Simulation summary

NaSbTe2 (space group R-3m) by HSE06@PBE -> calculated Eg 1.2 eV; vs experimental value: NaSbTe2 (alloy, Fm-3m): band gap 0.47 eV
Hf3Ag (space group Pm-3m) by r²SCAN (remark: doubtful) -> mean Fermi speed 2.234 10⁵ m/s
zirconium titanate (space group P-421m, #113) by GLLB-SC -> harmonic mean of the directional hole effective masses 2.578 m₀
Mg2SO (space group P4/mmm, #123), (001) in-plane biaxial strain of +0.5% by GGA-PBE -> E(ε) − E(0) 0.391 meV per atom, ⟨σ∥⟩ (tension positive) 0.969 GPa
Pt3ZrSe8 (space group P2/m, #10) by PBE+D3(BJ) -> atomic volume 21 Å3/atom
PbTaSe2 (space group P-6m2, #187) by SevenNet-0 (machine-learned potential) -> minimum optical phonon frequency ω_min at the Γ point (imaginary modes negative) 17.57 cm⁻¹
MnCu2 (space group Pnma) by GGA-PBE -> formation energy from the elements 0.1 eV per atom
NbNaS2 (space group P63/mmc, #194), (10-10) in-plane biaxial strain of +1.5% by HSE06@PBE -> calculated Eg 0.9 eV
B2 AuCd (space group Pm-3m) by GGA-PBEsol -> N(E) within ~0.2 eV of EF 0.253 states/eV per atom, mean Fermi speed 14.96 10⁵ m/s, C11 115.2 GPa, C12 120.9 GPa, C44 53.35 GPa; vs experimental value: C11 90.3 GPa (bcc, single crystal, ordered), C12 82.9 GPa (bcc, ordered, single crystal), C44 43.9 GPa (bcc, single crystal, ordered)
Nb3CN2 (space group C2/m, #12) by PET-MAD-S 1.6 (machine-learned potential) (remark: without LO-TO splitting) -> highest optical phonon frequency at Γ 615 cm⁻¹
Ga4P3As (space group Amm2, #38) by CHGNet 0.3.0+D3(BJ) (machine-learned potential) -> atomic volume 21 Å3/atom
cadmium metasilicate (space group C2/m, #12) by r²SCAN -> electron band mass 0.31 m₀